Task: estimate the SG4 result for Sn5CdTe6 (C2/m) (+1% uniaxial strain along [010]).
Answer: strain energy 0.405 meV atom⁻¹ and uniaxial stress σ (positive in tension) 0.419 GPa

Q: What does HSE06+D3 give for C5N4 (R3c) (at 1 GPa)?
A: The calculated lowest direct band-gap energy E_dir is 7.419 eV.

Q: What does BLYP give for cubic NbAgCu4 (F-43m, cubic)?
A: The calculated band gap Eg is 0.00 eV.

Q: What does WC give for NbCu3 (Fm-3m)?
A: The N(E) within ~0.2 eV of EF is 0.372 states/eV per atom and the mean magnitude of the group velocity on the Fermi surface is 4.110 10⁵ m/s.

Q: What does PBE0 give for Cs3Rb2CuBiSb (R3m) (at 2 GPa)?
A: The calculated band gap Eg is 2.30 eV.

Task: estimate the GGA-PBEsol result for Cr2TiW2N5 (P3m1) (+2% biaxial strain in the (0001) plane) (remark: doubtful).
Answer: largest on-site spin moment 1.121 Bohr magnetons

Q: What does HSE06+D3(BJ) give for hexagonal TaNb2ReS8 (P-6m2, hexagonal)?
A: The N(E) within ~0.4 eV of EF is 0.462 states/eV per atom.

Q: What does r2SCAN meta-GGA give for rhombohedral TiTa5Ge3 (R3, rhombohedral) (+1.6% biaxial strain in the (0001) plane)?
A: The lattice strain Δd/d0 of the (0001) planes is -1.779 %.

Task: estimate the GGA-PBEsol result for SnZrO3 (P4mm) (+1% uniaxial strain along [110]).
Answer: directionally averaged hole effective mass (harmonic mean) 0.505 m0

Q: What does r2SCAN meta-GGA give for trigonal Al6P3AsSb2 (P3m1, trigonal) (on the lattice of Ga6P3AsSb2)?
A: The elastic modulus C33 is 155.7 GPa, the elastic modulus C44 is 36.94 GPa, the Voigt-Reuss-Hill Poisson ratio ν_VRH is 0.264, the polycrystalline longitudinal elastic wave velocity vl is 6.273 km/s, the shear sound speed (polycrystalline) is 3.551 km/s and the ΘD (elastic) is 410.9 K.

Q: What does WC give for Pd3Ge (I4/mcm) (at 9 GPa) (remark: doubtful: the average over energy may be far from the value at the Fermi level itself, and can even change the other way)?
A: The N(E) within ~0.4 eV of EF is 0.303 states/eV per atom.

Q: What does DFT-LDA give for hexagonal ZrNi2Cu3 (P6/mmm, hexagonal)?
A: The mean atomic volume is 12.4 Å3/atom.

Q: What does GGA-PBEsol give for orthorhombic Y7Ir2Te2 (Imm2, orthorhombic) (+1.5% biaxial strain in the (010) plane)?
A: The mean atomic volume is 26.2 Å3/atom.

Q: What does HSE06 hybrid DFT give for triclinic W2Rh2CoAl5 (P1, triclinic) (P1 order) (remark: doubtful: it includes the strain energy of another functional's geometry)?
A: The enthalpy of formation is -0.51 eV/atom.

Task: estimate the r2SCAN meta-GGA result for Cu2SiSe4 (I-42m) (+2.4% biaxial strain in the (110) plane).
Answer: N(E) within ~0.2 eV of EF 0.805 states/eV per atom, strain energy 4.973 meV atom⁻¹ and ⟨σ∥⟩ (tension positive) 1.584 GPa

Task: estimate the r2SCAN meta-GGA result for tetragonal LiGaGeSe4 (I-4, tetragonal).
Answer: calculated lowest direct band-gap energy E_dir 2.400 eV

Task: estimate the r2SCAN meta-GGA result for orthorhombic Ca2In (Pnma, orthorhombic).
Answer: N(E) within ~0.4 eV of EF 0.727 states/eV per atom

Q: What does HSE06 hybrid DFT give for BaSrZrMnO6 (F-43m) (spins 120° spiral)?
A: The calculated band gap Eg is 3.63 eV.

Task: estimate the SCAN result for monoclinic Y2C3N6 (C2/m, monoclinic).
Answer: conduction-band effective mass 0.80 m0

Q: What does GGA-PBEsol give for tetragonal Ta3V4 (I4/mmm, tetragonal)?
A: The incompressibility is 200 GPa.

Task: estimate the r2SCAN+D3(BJ) result for monoclinic Al2Se5 (C2/m, monoclinic).
Answer: directionally averaged hole effective mass (harmonic mean) 0.815 m0

Task: estimate the r2SCAN meta-GGA result for trigonal BeZn2Se2Te (P3m1, trigonal) (+1.5% biaxial strain in the (10-10) plane).
Answer: conduction-band effective mass 0.15 m0

Task: estimate the r2SCAN meta-GGA result for trigonal Si3NbHf2N6 (P3m1, trigonal) (remark: doubtful).
Answer: enthalpy of formation -0.80 eV/atom

Q: What does HSE06 hybrid DFT give for tetragonal TaNbCo (P4/nbm, tetragonal)?
A: The calculated band gap Eg is 0.00 eV.

Task: estimate the optB88-vdW result for antifluorite dimagnesium germanide (+1% biaxial strain in the (111) plane).
Answer: strain energy 1.588 meV atom⁻¹ and ⟨σ∥⟩ (tension positive) 1.153 GPa

Q: What does r2SCAN meta-GGA give for tetragonal Fe3Ni5 (P4/mmm, tetragonal) (at 6 GPa)?
A: The mean atomic volume is 10.7 Å3/atom.

Task: estimate the PET-OMAD-S (machine-learned potential) result for orthorhombic In4N2PAs (Pmm2, orthorhombic).
Answer: mean atomic volume 20.6 Å3/atom

Task: estimate the WC result for trigonal CdZn2SeTe2 (P3m1, trigonal) (+1.5% uniaxial strain along [11-20], other dimensions held).
Answer: strain energy 1.577 meV atom⁻¹ and uniaxial stress σ (positive in tension) 1.206 GPa

Q: What does HSE06 hybrid DFT give for tetragonal Cu4NiAl5 (P4/mmm, tetragonal)?
A: The mean atomic volume is 12.9 Å3/atom.

Task: estimate the MACE-MPA-0 (machine-learned potential) result for Al3SiCP2N (Pm) (Pm order with 46% unlike pairs).
Answer: E_rel (reference: Pm ordering, 62% unlike pairs) 88.91 meV atom⁻¹

Task: estimate the r2SCAN meta-GGA result for B2 CoGa (Pm-3m) (at 20 GPa).
Answer: calculated band gap Eg 0.00 eV

Task: estimate the GGA-PBEsol result for rhombohedral In7Te10 (R32, rhombohedral) (at 1.5 GPa).
Answer: mean atomic volume 33.2 Å3/atom
Measurements on In7Te10 (R32) at ambient pressure find a volume of 35.52 Å³/atom (diffraction).